| Formula | Space group | Case | Method | Remark | Result | observed |
|---|---|---|---|---|---|---|
| α-quartz SiO2 | P3121 | - | non-SCC DFTB (tight binding) | - | ΔE relative to P41212 -1.77 meV per atom | - |
| La₂Mn₂O₇ | Fd3̄m, No. 227 | - | SevenNet-l3i5 (machine-learned potential) | - | longitudinal wave velocity of the polycrystalline aggregate 6.676 km/s; polycrystalline transverse sound velocity 3.466 km/s; θD from elastic constants 494.2 K | - |
| Al5PAs2Sb2 | Cm | - | GGA-PBE | - | K0 61 GPa | - |
| ZrSiO₄ | R3̄m, No. 166 | at 8 GPa | PET-OMAD-S (machine-learned potential) | - | average volume per atom 20.9 A^3/atom | ZrSiO4 (I41/amd) at ambient pressure: volume 10.86 Å³/atom (diffraction) |
| In6N5P | P3m1 | - | r²SCAN | - | DOS within ~0.4 eV of EF 0.056 states/eV per atom | - |
| TiZr2NbSi4 | Pmmm | - | r²SCAN | - | DOS within ~0.2 eV of EF 0.494 states/eV per atom | - |
| HfZr₃Se₈ | C2/m, No. 12 | +5.4% shear strain between [100] and [010] | GGA-PBEsol | - | DOS within ~0.4 eV of EF 0.335 states/eV per atom; energy relative to the unstrained structure 14.80 meV per atom; shear stress 3.814 GPa | - |
| HfZr | P-6m2 | - | LDA | - | DOS within ~0.2 eV of EF 1.011 states/eV per atom; average Fermi velocity 3.142 10⁵ m/s | - |
| Li5Cl4Br | I4/mmm | - | PET-OMat-S (machine-learned potential) | - | heat of formation -1.89 eV atom⁻¹ | - |
| AsGaSe₂Te | R3m, No. 160 | - | rev-vdW-DF2 | - | average volume per atom 24.8 A^3/atom | - |
| LiH | Fm3̄m, No. 225 | -2% biaxial strain in the (001) plane | GW (G0W0 from PBE) | - | theoretical band-gap energy 4.49 eV | - |
| Zr₃Si₅C₈ | P4̄, No. 81 | - | LDA | doubtful: the gap is so narrow that the bands may be inverted | harmonic average of the effective mass of holes over crystal directions 0.673 m₀ | - |
| β-Sn3N4 | P63/m | - | LDA | doubtful | heat of formation 0.02 eV atom⁻¹ | - |
| FeCo₂Ni | P4/mmm, No. 123 | +2% uniaxial strain along [100] | GGA-PBE | - | theoretical band-gap energy 0.00 eV | - |
| cubic perovskite PbSnO3 | Pm-3m | - | GGA-PBE | - | average volume per atom 13.9 A^3/atom | PbSnO3 (Fd-3m): volume 15.39 Å³/atom (diffraction) |
| YScInN3 | P3m1 | - | r²SCAN | - | heat of formation -1.36 eV atom⁻¹ | - |
| CdHgTe₂ | Cm, No. 8 | - | r²SCAN | - | VRH shear modulus G 13.79 GPa; Hill-averaged Young's modulus 37.11 GPa; ν (Hill average) 0.346; longitudinal wave velocity of the polycrystalline aggregate 2.963 km/s; polycrystalline transverse sound velocity 1.438 km/s | - |
| TaSiC2 | P63mc | - | PET-OMAD-S (machine-learned potential) | - | average volume per atom 12.2 A^3/atom | - |
| ScAlN₂ | P4/mmm, No. 123 | - | GGA-PBE | - | elastic tensor component C33 371.0 GPa; elastic tensor component C44 200.3 GPa | - |
| NaGaS₂ | I4/mcm, No. 140 | - | GW (G0W0 from PBE) | - | theoretical minimum direct band gap 4.185 eV | - |
| Hf₂ZrO₆ | P3̄m1, No. 164 | - | GGA-PBEsol | - | theoretical band-gap energy 3.47 eV | - |
| MgZnGe₂O₆ | R3, No. 146 | - | GGA-PBEsol | - | θD from elastic constants 590.0 K | - |
| ZrNb₇N₈ | C2/m, No. 12 | - | PET-OMAD-S (machine-learned potential) | - | lowest optical-branch frequency at the BZ center (negative for an imaginary mode) 63.84 1/cm | - |
| MoNiSi₂ | P4/mmm, No. 123 | - | r²SCAN | - | theoretical band-gap energy 0.00 eV | - |
| ZrTaGe₂ | Pmmm, No. 47 | - | PET-OMAD-S (machine-learned potential) | - | VRH shear modulus G 55.59 GPa; Hill-averaged Young's modulus 147.5 GPa; ν (Hill average) 0.327; longitudinal wave velocity of the polycrystalline aggregate 4.675 km/s; polycrystalline transverse sound velocity 2.371 km/s; θD from elastic constants 304.6 K | - |
| NaLaHfSnO₆ | I4̄, No. 82 | +0.8% uniaxial strain along [110] | MS2 | - | theoretical minimum direct band gap 4.410 eV | - |
| Ti₄CN | I4̄m2, No. 119 | +1% biaxial strain in the (001) plane | GFN1-xTB (tight binding) | - | average volume per atom 12.6 A^3/atom | - |
| Cd₄Se₃Te | Cm, No. 8 | +1.12% shear strain between [010] and [100] | r²SCAN | - | average nearest-neighbor distance 2.676 Å; shortest Cd–neighbor distance in the first coordination shell 2.646 Å; maximum first-shell Cd–neighbour separation r_max 2.826 Å | - |
| PbSnSe₂Te | R3m, No. 160 | - | rVV10 | - | lattice constant a 4.236 Å; length of lattice vector c 29.11 Å; mass density 6.733 g cm⁻³; average nearest-neighbor distance 2.949 Å | - |
| CrFe₃ | R3̄m, No. 166 | - | GGA-PBE | not the ground state | heat of formation 0.16 eV atom⁻¹ | - |
| CdO | - | nanosheet | r²SCAN | doubtful | electron affinity 3.95 eV | - |
| CsCl-type CsF | - | - | GGA-PBEsol | - | average volume per atom 23.0 A^3/atom | CsF (Fm-3m): volume 27.11 Å³/atom (diffraction) |